Computed values

Fe3Co3Ni2 (Pmmm, orthorhombic), under an applied pressure of 6 GPa by GGA-PBEsol → electronic density of states near the Fermi level (within about 0.2 eV) 1.016 states/eV per atom, spin polarisation of the electronic states near the Fermi level -33.09 %, maximum site-projected spin moment 2.486 Bohr magnetons
Ho2Mn12Sb3P4 (P-6, hexagonal) by GGA-PBE → formation energy -0.39 eV/atom
SrHgTe2 (R-3m, rhombohedral) by GGA-PBE (remark: without LO-TO splitting) → ω_max(Γ) 111 1/cm
Re3MoO12 (P4/mmm, tetragonal) by optB88-vdW → calculated band gap 0.00 eV
InGaN2 (Cm, monoclinic), uniaxial strain ε = -1.5% along [100] by HSE06@PBE → calculated band gap 1.27 eV [observed: In0.5Ga0.5N (alloy, wurtzite, P63mc): band gap = 1.75 eV (film, 295 K, optical absorption)]
FeCoMnNi (Pmmm, orthorhombic) by revTPSS → electronic density of states near the Fermi level (within about 0.2 eV) 1.225 states/eV per atom, average vF 2.784 10⁵ m/s, spin polarisation of the electronic states near the Fermi level 30.06 %, maximum site-projected spin moment 1.845 Bohr magnetons
diantimony trisulfide (C2/m, monoclinic), uniaxial strain ε = -3% along [100] by revPBE+D3(BJ) → V/N 22.2 Å³/atom [observed: unstrained Sb2S3 (Pnma): volume = 24.30 Å³/atom (diffraction)]
HfNbIr2O8 (C2/m, monoclinic), uniaxial strain ε = -1% along [001] by GGA-PBEsol → electronic density of states near the Fermi level (within about 0.4 eV) 0.308 states/eV per atom, strain-induced change in total energy 0.151 meV/atom, uniaxial stress (+ tensile, − compressive) -0.621 GPa